DFT results

Al<sub>2</sub>Ga<sub>3</sub>P<sub>2</sub>Sb<sub>3</sub> (R3m, #160), constrained to the Ga<sub>3</sub>Al<sub>2</sub>As<sub>2</sub>Sb<sub>3</sub> lattice
functional: DFT (PBEsol)
remark: without LO-TO splitting
highest optical phonon frequency at Γ: 396 cm^-1

Na<sub>2</sub>KPOS<sub>3</sub> (Cm, #8), (001) plane strained biaxially by +4.5%, remaining dimensions unchanged
functional: hybrid DFT (HSE06)
computed energy band gap: 3.96 eV

WC-type MoP, strained +2.4% in shear between [11-20] and [0001]
functional: GW (G₀W₀@PBEsol)
computed energy band gap: 0.00 eV
measured: unstrained MoP (P-6m2): band gap = 0 eV (a metal, no gap)

wurtzite BP, -0.8% axial strain in the [0001] direction
functional: DFT (PBEsol)
lowest ω<sub>opt</sub>(Γ) (< 0 if imaginary): 207.0 cm^-1
average lattice thermal conductivity at 300 K: 467.3 W/m·K
κ<sub>L</sub> (⊥ c, 300 K): 493.8 W/m·K
lattice thermal conductivity parallel to c (300 K): 414.4 W/m·K
isotropic average of the lattice thermal conductivity tensor at 300 K in the absence of isotopic disorder: 511.3 W/m·K
measured: unstrained BP (F-43m): thermal conductivity = 350 W/(m K) (300 K); unstrained BP (zincblende, F-43m): thermal conductivity = 4.6 W/(cm K)

SnCdLi<sub>2</sub>S<sub>4</sub> (I-42m, #121), biaxially strained by -1.5% in the (001) plane
functional: DFT (PBEsol)
computed energy band gap: 1.87 eV
measured: unstrained SnCdLi2S4 (Pmn21): band gap = 3.26 eV (powder, diffuse reflectance)

Al<sub>2</sub>GaP<sub>2</sub>As (P3m1, #156)
functional: DFT-LDA
computed minimum direct energy gap: 1.538 eV

MnPdLaGe<sub>2</sub> (I-4m2, #119), under an applied pressure of 10 GPa
functional: PBEsol+SOC
net spin moment: 0.69 Bohr magnetons per atom

Be<sub>5</sub>HgS<sub>3</sub>Se<sub>3</sub> (P3m1, #156)
functional: BEEF-vdW
enthalpy of formation: -0.69 eV/atom

NbScO<sub>4</sub> (C2/c, #15)
functional: hybrid DFT (HSE06)
computed energy band gap: 4.86 eV
measured: NbScO4 (monoclinic wolframite-type, P2/c): band gap = 4.8 eV (powder, UV-vis diffuse reflectance)

Zr6In2N (Fm-3m), on the lattice of Ti6In2N
functional: r2SCAN-L
electronic density of states near the Fermi level (within about 0.2 eV): 0.911 states/eV per atom

CdK<sub>2</sub>GeS<sub>4</sub> (I-4, #82)
functional: DFT (r2SCAN)
lowest ω<sub>opt</sub>(Γ) (< 0 if imaginary): 59.91 cm^-1
mean clamped-ion dielectric constant: 4.186
direction-averaged n(0): 2.046
double refraction (n<sub>e</sub> − n<sub>o</sub>): -0.096

LaAlGa2O6 (R-3)
functional: r2SCAN+D3(BJ)-ATM
lowest ω<sub>opt</sub>(Γ) (< 0 if imaginary): 98.60 cm^-1
mean clamped-ion dielectric constant: 3.514
direction-averaged n(0): 1.875
double refraction (n<sub>e</sub> − n<sub>o</sub>): 0.054